Computed values

rhombohedral TiSiC2 (#160); vdW-DF-cx; average volume per atom: 11.8 Å³/atom
rhombohedral Pb2Se3 (#166); r²SCAN+rVV10; average volume per atom: 27.4 Å³/atom
Ba5Mg (P-62m); r²SCAN+SOC; average volume per atom: 54.8 Å³/atom
orthorhombic Ag2Cs4PAs (#38), (100) plane strained biaxially by +1.6%; r2SCAN; average volume per atom: 36.7 Å³/atom
InAl2B2Sb4As (Imm2); MACE-MPA-0 (machine-learned potential); average volume per atom: 24.5 Å³/atom
scheelite-type VLuO4, [100] axis strained uniaxially by +1.6%; r2SCAN; average volume per atom: 11.4 Å³/atom; vs experiment: unstrained VLuO4 (I41/amd): volume = 12.80 Å³/atom (298 K, diffraction)
monoclinic C2As2F12N2Te4 (#14); BEEF-vdW; average volume per atom: 20.5 Å³/atom
rutile SnO2 (P42/mnm); LAK; average volume per atom: 12.2 Å³/atom; vs experiment: volume = 11.91 Å³/atom (diffraction)
Ge3Si3C8 (R3m); PBEsol; average volume per atom: 10.4 Å³/atom
tetragonal CuPt4Ni3 (#123); LDA; average volume per atom: 12.6 Å³/atom
tetragonal Ga5FeU (#123); PBEsol; average volume per atom: 16.6 Å³/atom
tetragonal Sn2Ni5 (#123); MACE-MPA-0 (machine-learned potential); average volume per atom: 14.4 Å³/atom
Sc5Rh4Cu (P4/mmm); SevenNet-0 (machine-learned potential); average volume per atom: 17.1 Å³/atom
wolframite-type TaScO4, [010] axis strained uniaxially by -1.2%; PBEsol; average volume per atom: 11.5 Å³/atom
monoclinic Pb3Ru2La3 (#12); MS-B86bl; average volume per atom: 26.8 Å³/atom
rhombohedral C4F6 (#166); LDA; average volume per atom: 12.1 Å³/atom
tetragonal Mo5AlTiTa (#107); r²SCAN+SOC; average volume per atom: 15.8 Å³/atom
hexagonal Ba3As2Sb (#189), (10-10) plane strained biaxially by -1.2%; PET-OMat-S (machine-learned potential); average volume per atom: 39.1 Å³/atom
monoclinic Si3Ge4 (#12), pressure: 2 GPa; PET-OMat-S (machine-learned potential); average volume per atom: 21.6 Å³/atom
tetragonal RuHf2Ge2 (#127); LDA; average volume per atom: 16.5 Å³/atom
tetragonal Fe5Si2Ge (#139); SevenNet-0 (machine-learned potential); average volume per atom: 11.2 Å³/atom
tetragonal Cu2ScYO2Se2 (#99); r2SCAN; average volume per atom: 15.6 Å³/atom
hexagonal BiAu (#194); r²SCAN-L; average volume per atom: 26.2 Å³/atom
cubic Co8Mn4VTa3 (#221), (111) plane strained biaxially by +1%; PBEsol; average volume per atom: 12.5 Å³/atom